Task: estimate the SevenNet-0 (machine-learned potential) result for CdMg$_3$S$_3$Se$_3$Zn$_2$ [P31m].
Answer: formation energy -1.03 eV per atom

Task: estimate the LDA result for ordered In$_{0.5}$Ga$_{0.5}$Sb [Cm] (remark: doubtful: it includes the strain energy of another functional's geometry).
Answer: formation energy 0.01 eV per atom

Q: What does r²SCAN give for intermetallic AlCu [P$\bar{6}$m2] (remark: doubtful: it includes the strain energy of another functional's geometry)?
A: The formation energy is -0.14 eV per atom.
Experimentally, AlCu (η2, C2/m) has a formation enthalpy of -39.9 kJ/mol.

Q: What does PET-OMat-S (machine-learned potential) give for tungsten aluminum molybdenum nitride (W$_3$Al$_2$MoN$_6$) [Cm]?
A: The formation energy is -0.55 eV per atom.

Task: estimate the PET-OMat-S (machine-learned potential) result for intermetallic AgPtGa$_8$ [C222].
Answer: formation energy -0.13 eV per atom

Q: What does r²SCAN give for ordered Mg$_{0.2}$Zn$_{0.8}$O [Cm] (remark: doubtful: it includes the strain energy of another functional's geometry)?
A: The formation energy is -1.91 eV per atom.

Q: What does PBE+D3(BJ) give for PbSiAs2 [R3m]?
A: The formation energy is 0.15 eV per atom.

Q: What does GGA-PBE give for indium gallium sulfide (InGaS$_3$) [Cc] (remark: doubtful: it includes the strain energy of another functional's geometry)?
A: The formation energy is -0.58 eV per atom.

Q: What does PW91 give for a nanosheet of As$_2$SbSc$_3$Se$_3$Te$_6$ (remark: doubtful: it includes the strain energy of another functional's geometry)?
A: The formation energy is -0.71 eV per atom.

Task: estimate the GGA-PBE result for Zn3PbSn2As2P4 [I212121].
Answer: formation energy -0.13 eV per atom

Q: What does GGA-PBEsol give for As$_2$S$_6$Zr [P4$_2$/m] (remark: doubtful: it includes the strain energy of another functional's geometry)?
A: The formation energy is -0.53 eV per atom.

Task: estimate the PET-MAD-S 1.6+D3(BJ) (machine-learned potential) result for InAl5As6 [P3m1].
Answer: formation energy -0.54 eV per atom

Task: estimate the MACE-MPA-0+D3(BJ) (machine-learned potential) result for AsI$_6$Sb [R3].
Answer: formation energy -0.64 eV per atom

Task: estimate the PBE+D3(BJ) result for Hf$_2$S$_4$Se$_2$Zr [C2/m].
Answer: formation energy -1.58 eV per atom

Task: estimate the GGA-PBE result for tetragonal O$_3$SrTi [I4/mcm].
Answer: formation energy -3.15 eV per atom
When O3SrTi (Pm-3m) is measured, the formation enthalpy is -3.463 eV/atom (298 K, Kubaschewski's thermochemical tables).

Task: estimate the PW91 result for Al5SbPAs3 [Cm] (remark: doubtful: it includes the strain energy of another functional's geometry).
Answer: formation energy -0.47 eV per atom